Computed values

Experimentally, Ca2PbSi3O9 (P-1) has a volume of 13.24 Å³/atom (diffraction). According to r²SCAN, margarosanite (Ca2PbSi3O9) has an atomic volume of 13.1 Å3/atom. At the r²SCAN level, CaTi3Bi4 in Fmmm shows an atomic volume of 24.4 Å3/atom. According to HSEsol, CuAu-ordered Ga2SbAs in P-4m2 has an atomic volume of 25.1 Å3/atom. At the r²SCAN level, Fe14CoGa in Cmmm shows an atomic volume of 11.8 Å3/atom. According to HSEsol, ordered Mg0.75Cd0.25Te in P-43m has an atomic volume of 33.3 Å3/atom. As measured, Lu2SiO5 (P21/c) has a volume of 12.04 Å³/atom (diffraction). At the r²SCAN level, X1-Lu2SiO5 shows an atomic volume of 12.1 Å3/atom. According to r²SCAN, Mg3V2O8 in Cmce has an atomic volume of 11.0 Å3/atom. Experimentally, Sr5Sn3 (I4/mcm) has a volume of 36.60 Å³/atom (diffraction). At the GGA-PBEsol level, Sr5Sn3 in I4/mcm shows an atomic volume of 36.5 Å3/atom.